formula & space group & system & functional & remark & result & experiment \\
\hline
L21 LuCu2In & - & - & LDA & - & density of states within about 0.2 eV of the Fermi level 0.318 states/eV per atom; mean Fermi velocity 7.254 10⁵ m/s & - \\
RuGe2 & I4/mmm, No. 139 & - & PBEsol & - & density of states within about 0.2 eV of the Fermi level 0.930 states/eV per atom; mean Fermi velocity 3.754 10⁵ m/s; spin polarisation near the Fermi level -19.86 %; largest spin moment on one atom 0.224 μB & - \\
Ti2InB & P63/mmc & - & r²SCAN & - & density of states within about 0.2 eV of the Fermi level 0.560 states/eV per atom; shear modulus (Hill average) 74.51 GPa; Young's modulus (Hill average) 182.6 GPa; elastic constant C11 219.6 GPa; elastic constant C12 71.55 GPa; elastic constant C13 50.30 GPa & - \\
CaAuSb & F-43m & on the lattice of CaAuBi & PBEsol & - & density of states within about 0.2 eV of the Fermi level 0.088 states/eV per atom & - \\
yttrium hexaboride (YB6) & Pm-3m, No. 221 & - & SCAN & - & density of states within about 0.2 eV of the Fermi level 0.116 states/eV per atom & - \\
RuCoAl2 & P4/mmm, No. 123 & - & PBEsol & - & density of states within about 0.2 eV of the Fermi level 0.569 states/eV per atom; mean Fermi velocity 3.838 10⁵ m/s; shear modulus (Hill average) 117.4 GPa; Young's modulus (Hill average) 295.4 GPa; elastic constant C11 321.0 GPa; elastic constant C12 135.8 GPa & - \\
TiNbTaAl5 & P4/mmm & - & PBE & doubtful & density of states within about 0.2 eV of the Fermi level 0.356 states/eV per atom & - \\
B2 ruthenium aluminide & - & +2.4% (001) biaxial strain & optB88-vdW & - & density of states within about 0.2 eV of the Fermi level 0.829 states/eV per atom; mean Fermi velocity 5.297 10⁵ m/s; Drude plasma energy (mean over directions) 7.541 eV; Drude plasma energy (in the basal plane) 7.507 eV; Drude plasma energy (along c) 7.607 eV; resistivity times mean free path, ρλ (mean over directions) 5.815 10⁻¹⁶ Ω m² & - \\
Ti2Li & I4/mmm, No. 139 & - & LDA & - & density of states within about 0.2 eV of the Fermi level 0.813 states/eV per atom; mean Fermi velocity 2.835 10⁵ m/s & - \\
YNi2P2 & I4/mmm & - & PBE & - & density of states within about 0.2 eV of the Fermi level 0.299 states/eV per atom & - \\
face-centered cubic iridium & - & +3% (001) biaxial strain & optB88-vdW & - & density of states within about 0.2 eV of the Fermi level 1.051 states/eV per atom; mean Fermi velocity 7.138 10⁵ m/s; Drude plasma energy (mean over directions) 10.10 eV; Drude plasma energy (in the basal plane) 10.21 eV; Drude plasma energy (along c) 9.858 eV; resistivity times mean free path, ρλ (mean over directions) 3.781 10⁻¹⁶ Ω m² & Ir (Fm-3m): product of resistivity and mean free path 3.8 10⁻¹⁶ Ω m² (film, 295 K, by Fuchs' model, Fuchs-Sondheimer fit of resistivity against thickness) \\
TiNbCAs & P4/mmm & - & AM05 & - & density of states within about 0.2 eV of the Fermi level 0.539 states/eV per atom; mean Fermi velocity 5.530 10⁵ m/s & - \\
TiRhAl2 & P-6m2, No. 187 & - & PBEsol & - & density of states within about 0.2 eV of the Fermi level 0.813 states/eV per atom; mean Fermi velocity 3.347 10⁵ m/s; shear modulus (Hill average) 75.61 GPa; Young's modulus (Hill average) 191.8 GPa; elastic constant C11 205.3 GPa; elastic constant C12 80.09 GPa & - \\
ordered Ga0.5Al0.5As & R-3m, No. 166 & - & revPBE & - & density of states within about 0.2 eV of the Fermi level 0.509 states/eV per atom; mean Fermi velocity 7.259 10⁵ m/s & - \\
Be & P63/mmc & at 1.5 GPa & LDA & - & density of states within about 0.2 eV of the Fermi level 0.049 states/eV per atom & - \\
rock salt zirconium carbide & Fm-3m, No. 225 & (001) in-plane biaxial strain of +3%, no out-of-plane cell relaxation & PBEsol & - & density of states within about 0.2 eV of the Fermi level 0.156 states/eV per atom; mean Fermi velocity 5.448 10⁵ m/s; Drude plasma energy (mean over directions) 3.171 eV; Drude plasma energy (in the basal plane) 3.200 eV; Drude plasma energy (along c) 3.112 eV; resistivity times mean free path, ρλ (mean over directions) 30.82 10⁻¹⁶ Ω m² & - \\